CrNbN2 in Fd-3m / hybrid DFT (HSE06) / calculated energy gap: 0.0 eV
BiPO4 in Cmcm, +0.75% biaxial strain in the (010) plane / HSE06@PBE / calculated Eg (direct): 5.535 eV
ordered SnS0.5Se1.5 in P3m1, +2% biaxial strain in the (0001) plane / HSE06@PBE (remark: doubtful) / calculated energy gap: 1.1 eV
RuO2 in P42/mnm / DFT (PBE) (remark: doubtful: it includes the strain energy of another functional's geometry) / formation enthalpy: -1.0 eV per atom [measured: formation enthalpy = -305 kJ/mol]
ZrGe2SiO8 in P3 / HSE06@PBE / calculated Eg (direct): 5.446 eV
ZrPtSe4, free-standing 2D crystal / DFT (PBEsol) / EA: 4.7 eV
ordered Hf0.5Ti0.5O2 in P-4m2, at 12 GPa / DFT (PBE) (remark: doubtful) / CBM effective mass: 1.04 m_0
HgSO4 in F-43m, at 2 GPa / TPSS / CBM effective mass: 0.45 m_0
Cr2GaAs in P21 / DFT-LDA / calculated energy gap: 0.0 eV
MoSSe in P-6m2, +1% biaxial strain in the (0001) plane / PBE+D3(BJ) / lattice constant a: 3.242 Å / lattice constant c: 12.36 Å / theoretical density: 6.111 g/cm³ / average distance from each atom to its closest neighbor: 2.471 Å / smallest first-neighbour distance of molybdenum: 2.421 Å / distance from molybdenum to the furthest atom in its first coordination sphere: 2.521 Å
Zn3S2Se in I-4m2, -1% biaxial strain in the (001) plane / DFT-LDA / CBM effective mass: 0.14 m_0
rutile SnO2 in P42/mnm, +3% biaxial strain in the (001) plane, other dimensions held / rigid-ion Morse (force field) (remark: without LO-TO splitting) / highest Γ-point phonon frequency: 775 cm^-1 [measured: unstrained SnO2 (rutile, P42/mnm): highest zone-centre phonon = 776 cm⁻¹ (single crystal, B2g, Raman)]
Ta2Ti2Si3Ge in Pm, on the lattice of W2Ti2Si3Ge / DFT (PBEsol) / density of states within about 0.2 eV of the Fermi energy: 0.600 states/eV per atom
Pd3P2S8 in P-3m1, -1.5% uniaxial strain along [1-100] / PET-MAD-S 1.6+D3(BJ) (machine-learned potential) / atomic volume: 23 A^3/atom [measured: unstrained Pd3P2S8 (P-3m1): volume = 22.54 Å³/atom (diffraction)]
MnZn4S5 in P3m1, -2.4% biaxial strain in the (11-20) plane / DFT (PBEsol) (remark: doubtful: the gap is so narrow that the bands may be inverted) / hole effective mass (harmonic mean over directions): 0.681 m_0
β-Si3N4 in P63/m, started as P63/m / DFT (r2SCAN) / calculated Eg (direct): 5.112 eV [measured: Si3N4 (c (cubic), Fd-3m): band gap = 4.8 eV]